Simulation summary

With DFT (LDA), we obtain for NaAg2BiBr6 in #146 an atomic volume of 27.8 Å^3/atom.

Calculations on AgAsO3 in #12 with SevenNet-0 (machine-learned potential) yield an atomic volume of 12.8 Å^3/atom. As measured, AgAsO3 (Pca21) has a volume of 13.57 Å³/atom (diffraction).

With DFT-PBEsol, we obtain for Na2BaSrSb2 in #115 (remark: without LO-TO splitting) a highest optical phonon frequency at Γ of 162 cm-1.

Calculations on Al2GaP3 in R3 with rev-vdW-DF2 (remark: doubtful: it includes the strain energy of another functional's geometry) yield an E_f of -0.57 eV atom⁻¹.

With PET-MAD-S 1.6 (machine-learned potential), we obtain for RbKZrF6 in #149 an atomic volume of 20.8 Å^3/atom.

Calculations on RbSnInBr4Cl2 in #5 (under biaxial strain of -2.4% in the (001) plane) with DFT-r2SCAN yield a mean clamped-ion dielectric constant of 3.168 and a n∞ (orientational average) of 1.780.

With DFT-r2SCAN, we obtain for ScSbSe3 in #11 ([100] axis strained uniaxially by -1%) a calculated minimum direct band gap of 1.066 eV.

Calculations on wurtzite BeS in #186 with DFT-PBEsol (remark: without LO-TO splitting) yield a highest optical phonon frequency at Γ of 616 cm-1.

With DFT-PBEsol, we obtain for Sc2PBi in #194 (pressure: 1 GPa) a lowest optical phonon frequency at Γ (imaginary shown as negative) of 52.59 cm-1.

Calculations on Rb2Na2HgAs2 in #166 (same cell size and shape as K2Na2HgAs2) with DFT-r2SCAN yield a calculated minimum direct band gap of 1.175 eV.

With HSE03, we obtain for Mo2Al in #164 a N(E) within ~0.2 eV of EF of 0.405 states/eV per atom and an average Fermi velocity of 6.943 10⁵ m/s.

With DFT-r2SCAN, we obtain for MgScAlS4 in #74 a CBM effective mass of 0.43 m_0.

Calculations on V4Co4SiGe3 in #215 with DFT-PBEsol (remark: doubtful) yield a mh* (harmonic average over directions) of 1.406 m_0.

With EV93, we obtain for ScTi2Fe3 in #123 a calculated energy band gap of 0.00 eV.

With DFT-HSE06, we obtain for Sc6Al2CN in #225 (uniaxial [111] strain of +2.4%, laterally clamped) a calculated energy band gap of 0.00 eV.

With DFT-PBEsol, we obtain for SrGeCl in #166 an E_f of -1.49 eV atom⁻¹.

With DFT-HSE06, we obtain for Mg6Ir2Au in P-3m1 a N(E) within ~0.2 eV of EF of 0.345 states/eV per atom.

Calculations on LiIrO2 in #166 with r²SCAN+D3(BJ) yield a mh* (harmonic average over directions) of 2.348 m_0.

Calculations on InGa3P2Sb2 in P-4m2 with DFT-r2SCAN yield a Debye temperature from elastic constants of 303.2 K.

Calculations on CaGeP2O8 in #12 with DFT-HSE06 yield an atomic volume of 11.7 Å^3/atom. In experiments on CaGeP2O8 (C2/c), the volume is 11.48 Å³/atom (293 K, diffraction).

Calculations on Hf2TaSe4Te2 in #156 with BEEF-vdW yield a N(E) within ~0.2 eV of EF of 0.390 states/eV per atom.

With DFT-PBEsol, we obtain for CaMg2Ni2 in #139 an elastic constant C33 of 103.2 GPa, an elastic constant C44 of 26.07 GPa, a direction-averaged Drude plasma frequency of 4.615 eV, a free-carrier plasma energy in the ab plane of 4.107 eV, an ωp ∥ c of 5.491 eV and a ρ × λ (directional average) of 13.10 10⁻¹⁶ Ω m².

With DFT-r2SCAN, we obtain for Rb2BiSbO4 in #5 an average bond length from Sb to its 4 closest atoms of 2.084 angstrom and an average bond length from Bi to its 4 closest atoms of 2.198 angstrom.

Calculations on MoVTe4 in #187 with SCAN (remark: doubtful: it includes the strain energy of another functional's geometry) yield an E_f of -0.32 eV atom⁻¹.

Calculations on Na2Ag2TiS4 in #21 with PET-MAD-S 1.6 (machine-learned potential) (remark: without LO-TO splitting) yield a highest optical phonon frequency at Γ of 406 cm-1.

With MS-B86bl, we obtain for Ti4AuSnC2 in #187 a N(E) within ~0.2 eV of EF of 0.637 states/eV per atom.

Calculations on Cs2AgCl in R3m with DFT-PBEsol yield a static relative permittivity of 6.8.

With DFT-r2SCAN, we obtain for Ti3Te in Pm-3n an E_f of -0.38 eV atom⁻¹.

With PET-OMAD-S+D3(BJ) (machine-learned potential), we obtain for In3AlGa2P5Bi in #8 a shear sound speed (polycrystalline) of 2.350 km s⁻¹ and a Debye temperature from elastic constants of 272.9 K.

Calculations on TaPd in #129 with DFT-HSE06 yield an atomic volume of 16.4 Å^3/atom.

With HISS+SOC, we obtain for LaY2Sn in #99 a calculated energy band gap of 0.00 eV.

Calculations on PtGe2 in Pnnm (+3.6% uniaxial strain along [001]) with DFT (LDA) yield a N(E) within ~0.2 eV of EF of 0.437 states/eV per atom.